Simulation summary

We ran PET-OMAD-S (machine-learned potential) on monoclinic Sn2Ge3SiN8 (No. 8) (+1.5% equibiaxial strain in (001), other strain components zero) and found that its lowest Γ-point phonon frequency excluding acoustic modes (imaginary reported as negative) is 121.8 cm-1.
We ran MACE-MPA-0 (machine-learned potential) on tetragonal aluminum orthoniobate (AlNbO4) (No. 88) and found that its lowest Γ-point phonon frequency excluding acoustic modes (imaginary reported as negative) is 156.6 cm-1.
When orthorhombic MgGaInO4 (No. 74) is calculated with MACE-MPA-0+D3(BJ) (machine-learned potential), the lowest Γ-point phonon frequency excluding acoustic modes (imaginary reported as negative) is 87.72 cm-1.
When CuPt-ordered Ga2AsSb (No. 160) is calculated with LDA, the lowest Γ-point phonon frequency excluding acoustic modes (imaginary reported as negative) is 51.12 cm-1.
Experimentally, unstrained CsO3Cl (R3m) has a refractive index of 1.587 (powder, at 589 nm, in the basal plane, grain immersion in white light). When CsO3Cl (R3m) (+0.75% biaxial strain in the (11-20) plane) is calculated with PBE, the lowest Γ-point phonon frequency excluding acoustic modes (imaginary reported as negative) is 53.51 cm-1, the ε∞ (isotropic average) is 2.361 and the directionally averaged long-wavelength refractive index is 1.537.
When trigonal TiNb2CN2 (No. 156) is calculated with PET-OMAD-S (machine-learned potential), the lowest Γ-point phonon frequency excluding acoustic modes (imaginary reported as negative) is 121.3 cm-1.
We ran PBE on trigonal lanthanum yttrium sulfide (LaYS3) (No. 156) (+1.2% axial strain in the [0001] direction) and found that its lowest Γ-point phonon frequency excluding acoustic modes (imaginary reported as negative) is 77.13 cm-1 and its ε∞ (isotropic average) is 6.901.
When hexagonal HCdOCl (No. 186) (-1.2% axial strain in the [11-20] direction) is calculated with PBE, the lowest Γ-point phonon frequency excluding acoustic modes (imaginary reported as negative) is 11.09 cm-1, the ε∞ (isotropic average) is 3.466 and the directionally averaged long-wavelength refractive index is 1.862.
When monoclinic TiTaAl6 (No. 12) is calculated with PET-OMAD-S (machine-learned potential), the lowest Γ-point phonon frequency excluding acoustic modes (imaginary reported as negative) is 145.2 cm-1.
We ran PET-OMAD-S (machine-learned potential) on monoclinic Ti4NbN5 (No. 12) and found that its lowest Γ-point phonon frequency excluding acoustic modes (imaginary reported as negative) is 100.5 cm-1.
We ran PET-OMat-S (machine-learned potential) on tetragonal Ca2PbSnO6 (No. 87) and found that its lowest Γ-point phonon frequency excluding acoustic modes (imaginary reported as negative) is -188.3 cm-1.
When cubic perovskite lanthanum aluminium oxide ((001) biaxial strain, ε = +0.8%) is calculated with PBEsol, the lowest Γ-point phonon frequency excluding acoustic modes (imaginary reported as negative) is 139.6 cm-1.
When tetragonal KCdSb (No. 129) (-0.75% axial strain in the [110] direction) is calculated with SevenNet-0+D3(BJ) (machine-learned potential), the lowest Γ-point phonon frequency excluding acoustic modes (imaginary reported as negative) is 33.72 cm-1.
We ran vdW-DF on monoclinic ZrPdS4 (No. 10) and found that its lowest Γ-point phonon frequency excluding acoustic modes (imaginary reported as negative) is -76.46 cm-1.
We ran r²SCAN on trigonal AlMoN2 (No. 164) and found that its lowest Γ-point phonon frequency excluding acoustic modes (imaginary reported as negative) is 236.1 cm-1.
We ran PBE on Cs2PdCl4 (P4/mmm) (on the lattice of Tl2PdCl4) and found that its lowest Γ-point phonon frequency excluding acoustic modes (imaginary reported as negative) is 65.44 cm-1.
We ran PBEsol on AlB2-type scandium diboride (No. 191) and found that its lowest Γ-point phonon frequency excluding acoustic modes (imaginary reported as negative) is 426.2 cm-1.
In the lab, CeO2 (fluorite, Fm-3m) shows an electronic permittivity of 5.31. We ran PBEsol on tetragonal ceric oxide (CeO2) (No. 136) and found that its lowest Γ-point phonon frequency excluding acoustic modes (imaginary reported as negative) is 60.01 cm-1 and its ε∞ (isotropic average) is 6.295.
When orthorhombic silicon(IV) sulfide is calculated with PET-MAD-S 1.6+D3(BJ) (machine-learned potential), the lowest Γ-point phonon frequency excluding acoustic modes (imaginary reported as negative) is 79.03 cm-1.
When hexagonal TiCuSb (No. 194) is calculated with SevenNet-l3i5 (machine-learned potential), the lowest Γ-point phonon frequency excluding acoustic modes (imaginary reported as negative) is -72.55 cm-1.
When cubic MnNiSb (No. 216) (in the unit cell of MnPtSb) is calculated with PBE, the lowest Γ-point phonon frequency excluding acoustic modes (imaginary reported as negative) is 115.1 cm-1.
We ran r²SCAN on hexagonal ScTlS2 (No. 194) ((10-10) biaxial strain, ε = +1%) and found that its lowest Γ-point phonon frequency excluding acoustic modes (imaginary reported as negative) is 31.40 cm-1, its ε∞ (isotropic average) is 7.833 and its directionally averaged long-wavelength refractive index is 2.799.
We ran PBE on hexagonal SrPtSb (No. 187) and found that its lowest Γ-point phonon frequency excluding acoustic modes (imaginary reported as negative) is 71.29 cm-1.
We ran PET-OMAD-S (machine-learned potential) on a sheet of NbWTe4 (+3% biaxial strain in its plane) and found that its lowest Γ-point phonon frequency excluding acoustic modes (imaginary reported as negative) is 66.32 cm-1.
When half-Heusler titanium nickel stannide ((001) biaxial strain, ε = +1.5%) is calculated with SevenNet-0+D3(BJ) (machine-learned potential), the lowest Γ-point phonon frequency excluding acoustic modes (imaginary reported as negative) is 173.6 cm-1.
When tetragonal V2MnFe (No. 123) is calculated with SevenNet-l3i5 (machine-learned potential), the lowest Γ-point phonon frequency excluding acoustic modes (imaginary reported as negative) is 105.3 cm-1.
When MoP (I41md) is calculated with PBEsol, the lowest Γ-point phonon frequency excluding acoustic modes (imaginary reported as negative) is 154.2 cm-1.
When monoclinic La2YScO6 (No. 6) is calculated with SevenNet-l3i5 (machine-learned potential), the lowest Γ-point phonon frequency excluding acoustic modes (imaginary reported as negative) is 82.03 cm-1.
When orthorhombic Nb3TaSi8 (No. 21) is calculated with PET-OMat-S (machine-learned potential), the lowest Γ-point phonon frequency excluding acoustic modes (imaginary reported as negative) is 141.7 cm-1.
When tetragonal In2BSb3 (No. 119) is calculated with PBEsol, the lowest Γ-point phonon frequency excluding acoustic modes (imaginary reported as negative) is 30.78 cm-1.
When tetragonal In2TeSe (No. 123) is calculated with MACE-MPA-0 (machine-learned potential), the lowest Γ-point phonon frequency excluding acoustic modes (imaginary reported as negative) is -51.00 cm-1.
When orthorhombic W2MoSi6 (No. 21) is calculated with PET-MAD-S 1.6 (machine-learned potential), the lowest Γ-point phonon frequency excluding acoustic modes (imaginary reported as negative) is 149.2 cm-1.